PET-OMat-S (machine-learned potential) predicts that tetragonal Mo2B (space group I4/mcm) has an atomic volume of 12.2 Å3/atom. Measurements on Mo2B (I4/mcm) find a volume of 12.15 Å³/atom (diffraction). GGA-PBEsol gives Ag2ZnSiSSe3 (space group Cm) (+1.2% (001) biaxial strain) an atomic volume of 23.0 Å3/atom. HSE gives Sn2BiScSe2S3 (space group Cm) (+1.2% (001) biaxial strain) a longest Sc bond length in the first coordination shell of 2.908 Å. r2SCAN+D3(BJ) predicts that InGaO3 (indium gallium oxide) (space group Cmc21) (+1% (010) biaxial strain) has an atomic volume of 12.4 Å3/atom. In experiments on unstrained InGaO3 (P63/mmc), the volume is 11.42 Å³/atom (diffraction). MS0 gives Pb3SnZnTe5 (lead tin zinc telluride) (space group R3m) (remark: doubtful: it includes the strain energy of another functional's geometry) a formation enthalpy of -0.27 eV atom⁻¹. MVS predicts that Si2BiO3 (space group Cmcm) has a calculated bandgap energy of 0.00 eV. vdW-DF-C09 gives ordered Nb3In0.25Al0.75 (space group Pmmm) (uniaxial strain ε = +0.75% along [010]) (remark: doubtful: the average over energy may be far from the value at the Fermi level itself, and can even change the other way) a DOS within ~0.4 eV of EF of 1.203 states/eV per atom. HSE06+D3(BJ) predicts that C24H16F4I2N2 (space group P-1) (uniaxial strain ε = -1.2% along [010]) (remark: doubtful: the cells may differ in a second way, such as a distortion that only some of them made, so their differences needn't come from the stated change) has a calculated bandgap energy of 4.34 eV. GGA-PBEsol gives In4Ta2O11 (space group P-1) (on the lattice of Bi4Ta2O11) (remark: doubtful) a hole effective mass mh* harmonically averaged over directions of 3.716 m_0. M08-SO predicts that Kr (krypton) (space group Fm-3m) has a calculated minimum direct energy gap of 9.915 eV. When Kr (solid, Fm-3m) is measured, the band gap is 11.6 eV (single crystal). GGA-PBEsol predicts that BaRhBiO6 (barium rhodium bismuth oxide) (space group P-31c) has a maximum site-projected spin moment of 0.825 μB and a ΔE vs. P312 order of -1.593 meV atom⁻¹. r2SCAN+D3(BJ) predicts that Si2H4O2SSe (space group Pc) has a calculated bandgap energy of 3.47 eV. GGA-PBEsol predicts that Cu3Li (space group Pm-3m) has a DOS within ~0.2 eV of EF of 0.322 states/eV per atom, a G_VRH of 42.10 GPa, a polycrystalline Young's modulus (Hill) of 111.8 GPa, an elastic stiffness constant C11 of 134.9 GPa, an elastic stiffness constant C12 of 94.76 GPa and an elastic stiffness constant C44 of 68.78 GPa. LDA gives CuGaTe2 (copper gallium telluride) (space group Pm) (+1.6% (001) biaxial strain) a DOS within ~0.2 eV of EF of 0.046 states/eV per atom. r2SCAN+SOC predicts that Rh2Pd2SbAs (space group P4mm) (uniaxial strain ε = -1% along [110]) has a DOS within ~0.2 eV of EF of 0.149 states/eV per atom. PET-MAD-S 1.6 (machine-learned potential) predicts that CaInAlF6 (calcium indium aluminum fluoride) (space group P312) has a lowest Γ-point phonon frequency excluding acoustic modes (imaginary reported as negative) of 35.58 cm^-1.